{"formula": "monoclinic intermetallic W2Co3Pt4", "sg": "C2/m, No. 12", "xc": "PET-OMat-S (machine-learned potential)", "bulk elastic modulus [GPa]": 243}
{"formula": "Hf4C3N", "case": "slab cut parallel to the (110) plane, thickness ≈ 11 Å, indexed as {100} in the underlying cubic cell", "xc": "HSEsol", "workfunction [eV]": 3.5}
{"formula": "monoclinic Mo2S3Te", "sg": "C2/m, No. 12", "xc": "HLE17", "electron effective mass [m₀]": 0.84}
{"formula": "orthorhombic ZrNbCN", "sg": "Pmm2, No. 25", "case": "neutral zirconium monovacancy (V(Zr)) (next to 2 C and 4 N), 32-atom supercell", "xc": "HSE12s", "mean density of states in a window of roughly ±0.4 eV centred on EF [states/eV per atom]": 0.271}
{"formula": "triclinic Ga4Al3AsSb6", "sg": "P1, No. 1", "case": "neutral gallium monovacancy (V(Ga)) (site 3 of 4), relative to the pure elements, supercell of 42 atoms", "xc": "AM05", "remark": "doubtful: it includes the strain energy of another functional's geometry", "defect formation energy [eV]": 2.3}
{"formula": "hexagonal ZrRh3Ge2 (zirconium rhodium germanide)", "sg": "P63/mmc, No. 194", "case": "(10-10)-oriented surface, 7.3 Å slab", "xc": "PBEsol", "calculated bandgap [eV]": 0.0}
{"formula": "orthorhombic BaAu2SnS4 (barium gold tin sulfide)", "sg": "I222, No. 23", "case": "(010)-oriented surface, 11.5 Å slab", "xc": "r2SCAN+SOC", "electron affinity χ [eV]": 4.3}
{"formula": "La4SnSbSe2", "sg": "P2/m", "case": "neutral Sb vacancy, 32-atom cell, from the pure elements", "xc": "r2SCAN", "defect formation energy [eV]": 3.9}
{"formula": "intermetallic YScAgCu", "case": "slab cut parallel to the (110) plane, ~10 Å thick", "xc": "LDA", "mean density of states in a window of roughly ±0.2 eV centred on EF [states/eV per atom]": 0.957}
{"formula": "CaAuAs (calcium gold arsenide)", "case": "slab cut parallel to the (11-20) plane, thickness ≈ 11 Å, indices referred to the ordered cell, Bi substituted for the outermost As", "xc": "PBEsol", "mean density of states in a window of roughly ±0.2 eV centred on EF [states/eV per atom]": 0.292}
{"formula": "AgHg2BS4", "sg": "Pmn21", "case": "Tl substituting for Hg, 1 in 8", "xc": "PBEsol", "substitution energy E_sub [eV]": 0.6}
{"formula": "monoclinic Sn5Te6 (tin telluride)", "sg": "C2/m, No. 12", "case": "phosphorus replacing tellurium (P(Te)) (site 1 of 3), 1 out of 18", "xc": "LDA", "remark": "doubtful: it includes the strain energy of another functional's geometry", "substitution energy E_sub [eV]": 0.8}
{"formula": "TaMo3S7Se", "sg": "P3m1", "case": "neutral Se-on-S antisite (site 3 of 7), 48-atom cell", "xc": "HSE06+D3(BJ)", "mean density of states in a window of roughly ±0.4 eV centred on EF [states/eV per atom]": 0.150}
{"formula": "In2Ga4Te3S3", "case": "sheet", "xc": "HSE06", "remark": "doubtful", "VBM depth below vacuum [eV]": 6.1}
{"formula": "rhombohedral intermetallic Rh3Co4", "sg": "R3m, No. 160", "xc": "PBEsol+DMFT", "max. long-lived d moment (PM state) [μ_B]": 0.858, "largest instantaneous d-electron local moment [μ_B]": 1.672, "quasiparticle mass enhancement": 2.038}
{"formula": "trigonal TiPdTe4 (titanium palladium telluride)", "sg": "P-3m1, No. 164", "xc": "r2SCAN+rVV10", "mean density of states in a window of roughly ±0.4 eV centred on EF [states/eV per atom]": 0.589}
{"formula": "rhombohedral LaH2I", "sg": "R-3m, No. 166", "case": "2D slab, 2L", "xc": "rVV10", "calculated bandgap [eV]": 2.3}
{"formula": "orthorhombic Si2GeSn", "sg": "Imm2, No. 44", "case": "neutral silicon monovacancy (V(Si)) (next to 1 Ge, 1 Si and 2 Sn), 32-atom supercell", "xc": "r2SCAN", "mean density of states in a window of roughly ±0.4 eV centred on EF [states/eV per atom]": 0.150}
{"formula": "orthorhombic LaRu2Sb2 (lanthanum ruthenium antimonide)", "sg": "Cmme, No. 67", "case": "manganese replacing ruthenium (Mn(Ru)) (5-fold site), 1 out of 12", "xc": "vdW-DF-cx", "remark": "doubtful: it includes the strain energy of another functional's geometry", "substitution energy E_sub [eV]": 0.7}
{"formula": "rhombohedral Y8GeAs3Te4", "sg": "R-3m, No. 166", "case": "phosphorus replacing tellurium (P(Te)) (site 1 of 2), 1 out of 8", "xc": "r2SCAN", "mean density of states in a window of roughly ±0.4 eV centred on EF [states/eV per atom]": 0.284}
{"formula": "(010)-oriented monoclinic Ga2Al2AsSb3 surface", "sg": "Cm, No. 8", "case": "6.4 Å slab", "xc": "PBEsol", "surface energy σ [J m-2]": 0.6}
{"formula": "hexagonal intermetallic YGa2", "sg": "P6/mmm, No. 191", "xc": "SevenNet-0 (machine-learned potential)", "atomic volume [Å³ per atom]": 21, "measured": "volume = 21.10 Å³/atom (diffraction)"}
{"formula": "(010)-oriented monoclinic Ba3NF3 surface", "sg": "P21/m, No. 11", "case": "8.0 Å slab", "xc": "HISS", "calculated minimum direct energy gap [eV]": 1.712}
{"formula": "tetragonal intermetallic Hf3Fe2Ni", "sg": "P4/mmm, No. 123", "case": "neutral nickel on the iron site (Ni(Fe)), 24-atom supercell", "xc": "HSE06", "mean density of states in a window of roughly ±0.4 eV centred on EF [states/eV per atom]": 0.504}